Simulation summary

| Compound | Symmetry | System | Theory | Remark | Result | measured |
|---|---|---|---|---|---|---|
| Nb-Mo compound NbMo3 | Immm | - | hybrid DFT (HSE06) | - | cell volume per atom 16 A^3/atom | - |
| B20-type RhGe | - | - | DFT-PBEsol | doubtful | electrical resistivity at 300 K 64 μΩ·cm | resistivity = 150 μΩ cm (300 K) |
| Co2HfSi2 | I4/mmm | at 6 GPa | DFT-PBEsol | - | change in cell volume -2.699 % | - |
| hexagonal La2O3 | P-3m1 | +3% uniaxial strain along [11-20] | DFT (r2SCAN) | without LO-TO splitting | highest optical phonon frequency at Γ 443 cm-1 | unstrained La2O3 (P-3m1): highest zone-centre phonon = 408 cm⁻¹ (single crystal, Raman spectroscopy) |
| Nb10SnPb | C2/m | -2.25% uniaxial strain along [100] | DFT-PBEsol | - | cell volume per atom 18 A^3/atom | - |
| NaSnIrH6 | P3m1 | - | DFT (r2SCAN) | without LO-TO splitting | highest optical phonon frequency at Γ 2078 cm-1 | - |
| Sr2CN2I2 | C2/m | on the lattice of Ba2CN2I2 | DFT (r2SCAN) | - | computed Eg (direct) 4.258 eV | - |
| AsTe2 | C2/m | - | vdW-DF3-opt1 | without LO-TO splitting | highest optical phonon frequency at Γ 190 cm-1 | - |